hexagonal ScPtSn in P6_3mc, #186
functional: PET-MAD-S 1.6 (machine-learned potential)
remark: without LO-TO splitting
ω_max(Γ): 239 cm⁻¹

orthorhombic Mn2CoRu3Sn2 in Fmmm, #69
functional: MACE-MPA-0 (machine-learned potential)
volume: 14.9 A^3/atom

tetragonal MgCuP in P4/nmm, #129
functional: RPA@r²SCAN
formation energy per atom: -0.52 eV per atom

rhombohedral ordered GaP0.25As0.5Sb0.25 in R3m, #160
functional: PET-OMAD-S (machine-learned potential)
formation energy per atom: -0.25 eV per atom

orthorhombic ordered Al0.75In0.25P0.25As0.25Sb0.5 in Amm2, #38
functional: PBEsol
effective mass of electrons: 0.12 m_e

monoclinic ordered Al1.5Ga0.5S2Te in Cm, #8
functional: PBEsol
remark: doubtful
harmonic mean of the directional hole effective masses: 1.603 m_e

orthorhombic Ti2WAl5 in Pmmm, #47
functional: SCAN
volume: 15.4 A^3/atom

In5Al3N4Sb4 in R3m
functional: r²SCAN
volume: 21.5 A^3/atom

rhombohedral CsLi2AsBr6 in R-3, #148
functional: optB88-vdW
remark: without LO-TO splitting
ω_max(Γ): 316 cm⁻¹

tetragonal ordered Cs1.5K0.5PtH2 in P-4m2, #115
functional: PBEsol
formation energy per atom: -0.29 eV per atom

GaB2N2P in P3m1
functional: r²SCAN+D3(BJ)
volume: 10.6 A^3/atom

rhombohedral Hf2GaO in R3m, #160
functional: r²SCAN
volume: 15.3 A^3/atom

tetragonal Ag2Co5 in I4/mmm, #139
functional: PBEsol
K0: 180 GPa

tetragonal Li2ZnAsS4 in I-42m, #121
functional: HSE06
density of electronic states g(E) within roughly 0.2 eV on either side of the Fermi level: 0.346 states/eV per atom

rhombohedral La3Au3Bi2SbH3 in R3, #146
functional: r²SCAN+D3(BJ)-ATM+SOC
volume: 21.4 A^3/atom

rhombohedral Ba2Rh2Zn in R-3m, #166
functional: r²SCAN+rVV10
volume: 32.4 A^3/atom

ceria (CeO2) in Fm-3m
functional: HISS
calculated E_gap: 4.28 eV
measured: band gap 3.2 eV (fluorite, single crystal, UV-visible absorption)

tetragonal MgB2C2 in I4/mcm, #140
functional: r²SCAN
effective mass of electrons: 0.30 m_e

tetragonal Ti2Ni in I4/mmm, #139
functional: r²SCAN
remark: without LO-TO splitting
ω_max(Γ): 326 cm⁻¹

HfNbMo3 in R3m
functional: PBEsol
elastic constant C33: 282.4 GPa
elastic constant C44: 111.3 GPa
isotropically averaged Drude plasma energy: 6.010 eV
bare in-plane plasma frequency ωp,ab: 6.176 eV
free-carrier plasma energy in the c direction: 5.665 eV
ρ0λ averaged over transport directions: 8.400 10⁻¹⁶ Ω m²

LuSbI6 in C2, +2% biaxial strain in the (001) plane
functional: SevenNet-0+D3(BJ) (machine-learned potential)
remark: without LO-TO splitting
ω_max(Γ): 122 cm⁻¹

rhombohedral Zn2CdTeO6 in R3, #146
functional: r²SCAN
volumetric mass density: 6.688 g cm⁻³
mean nearest-neighbour distance: 1.977 Å
a: 5.311 Å
lattice constant c: 14.23 Å
avg. NN distance at the Zn site (6 neighbors): 2.160 Å

tetragonal ScPtPd2 in P4/mmm, #123, at 10 GPa
functional: PBEsol
remark: without LO-TO splitting
ω_max(Γ): 248 cm⁻¹

tetragonal AuNi2Si in I4/mcm, #140
functional: r²SCAN-L
calculated E_gap: 0.00 eV